Calculated properties

According to HSE06@PBE, a two-dimensional (2D) nanosheet of Sn₂NBr (-0.8% in-plane uniaxial strain perpendicular to the shortest lattice vector) has a calculated minimum direct energy gap of 1.186 eV. At the HSE06 hybrid DFT level, HfMnO₃ (space group R3̄) shows a calculated minimum direct energy gap of 5.030 eV and a largest single-site spin moment (m_max) of 4.585 μB. At the GW (G₀W₀@PBE) level, HgZn2S2Se (space group P3m1) shows a calculated minimum direct energy gap of 1.284 eV. According to HSE06@PBE, Mg₂SeTe (space group R3m) has a calculated minimum direct energy gap of 2.510 eV. At the HSE06@PBE level, α-Si3N4 (space group P31c) shows a calculated minimum direct energy gap of 6.161 eV. In the lab, it shows an optical gap of 5.6 eV (powder, diffuse reflectance edge). At the HSE06@PBE level, GaAl2BN4 (space group Cm) shows a calculated minimum direct energy gap of 4.388 eV. According to GLLB-SC, GaInO₃ (space group R3̄) (+1% (0001) biaxial strain, out-of-plane dimension fixed) has a calculated minimum direct energy gap of 3.658 eV. Experiment gives unstrained GaInO3 (β-Ga2O3 type, C2/m) a band gap of 3.3 eV (approximate). According to HSE06@PBE, Hf₂PbSrO₆ (space group P4/mmm) has a calculated minimum direct energy gap of 4.685 eV.